First-principles data

orthorhombic SrLu2O4 (strontium lutetium oxide) (Pnma) / hybrid DFT (HSE06) / E_form -3.43 eV atom⁻¹
tetragonal La6Co13Bi intermetallic (I4/mcm) / DFT (r2SCAN) / E_form -0.15 eV atom⁻¹
Ba16Zr3Ti12ReO48 (R3m) / DFT (r2SCAN) / E_form -3.38 eV atom⁻¹
orthorhombic CrIrO4 (chromium iridium oxide) (Cmmm) / DFT (r2SCAN) / E_form -1.58 eV atom⁻¹
trigonal Mg5O(OH)8 (P-3m1) / r²SCAN+rVV10 / E_form -2.00 eV atom⁻¹
orthorhombic U3Pt5Si (uranium platinum silicide) (Ima2) / DFT (r2SCAN) / E_form -0.95 eV atom⁻¹
tetragonal Sr5In3 intermetallic (I4/mcm) / DFT (r2SCAN) / E_form -0.46 eV atom⁻¹
hexagonal ScMn6Sn4Ge2 (scandium manganese tin germanide) (P6/mmm) / DFT (r2SCAN) / E_form -0.21 eV atom⁻¹
cubic Na6CoF8 (sodium cobalt fluoride) (Fm-3m) / hybrid DFT (HSE06) / E_form -2.77 eV atom⁻¹
monoclinic Zn2TiO4 (zinc titanium oxide) (C2/m) / hybrid DFT (HSE06) / E_form -2.19 eV atom⁻¹; vs experimental value: Zn2TiO4 (Fd-3m): formation enthalpy = -1650 kJ/mol (298 K, experimental value quoted from Kubaschewski's tables)
rhombohedral Mg2Fe2ZrTi(PO4)6 (R3) / r²SCAN+U / E_form -2.70 eV atom⁻¹
tetragonal KTlGeTe5 (I4/mcm) / r²SCAN+rVV10 / E_form -0.37 eV atom⁻¹